[PBEsol] Tm2OsTe (space group P63/mmc): compression modulus = 86 GPa
[r2SCAN+U+rVV10] AgVI3 (space group No. 161): compression modulus = 39 GPa
[r²SCAN] K3Na3Ba2Sr4Ir18Ge18 (space group No. 35): compression modulus = 55 GPa
[r²SCAN] Mn2TiO6 (space group No. 136): compression modulus = 246 GPa
[r²SCAN] Mn2Ru2RhSn (space group No. 164): compression modulus = 194 GPa
[r²SCAN] Ir6In2B (space group No. 225): compression modulus = 270 GPa
[r2SCAN+U] Na3Li3Cu4CoF21 (space group No. 1): compression modulus = 57 GPa
[r2SCAN+U] Cu3Be2O5 (space group No. 115): compression modulus = 188 GPa
[r²SCAN] Mg6SiO8 (space group No. 225): compression modulus = 159 GPa
[r²SCAN] scheelite-type lead(II) molybdate: compression modulus = 76 GPa; vs experiment: bulk modulus = 64 GPa (scheelite, single crystal, single-crystal x-ray diffraction up to 4 GPa)
[r²SCAN] V3Tc2C3 (space group No. 139): compression modulus = 305 GPa
[r²SCAN] Sr2LuYAl2Ti2O12 (space group No. 1): compression modulus = 194 GPa
[r2SCAN+U] nickel sesquioxide (space group No. 206): compression modulus = 187 GPa
[r2SCAN+U] Li4Pb3Ni3Nb2O16 (space group No. 1): compression modulus = 95 GPa
[r²SCAN] CsFeO2 (space group No. 4): compression modulus = 41 GPa
[r²SCAN] Cd2MnO4 (space group I4/mmm): compression modulus = 183 GPa
[r²SCAN] Ca4Cu2ZnSn5 (space group No. 6): compression modulus = 53 GPa
[r²SCAN] FeCo5Ga6 (space group No. 71): compression modulus = 161 GPa
[r²SCAN] WReCo4B2 (space group No. 38): compression modulus = 307 GPa
[r²SCAN] LiLaGe (space group No. 189), non-spin-polarized: compression modulus = 53 GPa
[r2SCAN+rVV10] cobalt oxide hydroxide (space group No. 62): compression modulus = 177 GPa
[r²SCAN] Li3Ca2SbO6 (space group No. 12): compression modulus = 81 GPa
[r²SCAN] LiAl2O3F (space group No. 166): compression modulus = 145 GPa
[r2SCAN+U] CuNiGeO4 (space group No. 74): compression modulus = 186 GPa